DFT results

WBaNF₅ (space group Cm); HSE06; net magnetic moment μ: 0.00 μ_B/atom
W₂TaTiC₄ (space group R-3m); r2SCAN; net magnetic moment μ: 0.00 μ_B/atom
Fe₁₅V₄Ti₄Si₉ (space group R3m); r2SCAN; net magnetic moment μ: 0.00 μ_B/atom
Ge2Po3 (space group R-3m); r2SCAN; net magnetic moment μ: 0.00 μ_B/atom
IrCo₃O₆ (space group R3); r2SCAN; net magnetic moment μ: 0.00 μ_B/atom
GdBO₃ (space group R-3c); r2SCAN; net magnetic moment μ: 0.00 μ_B/atom; vs measured: GdBO3 (C2/c): saturation moment per atom 1.32 μB (powder, 2 K, magnetisation saturated in 9 T)
Zr₂Hf₇Mg₅N₁₄ (space group C2/m); r2SCAN; net magnetic moment μ: 0.00 μ_B/atom
ZnAlAsTe (space group Pmn21); r2SCAN; net magnetic moment μ: 0.00 μ_B/atom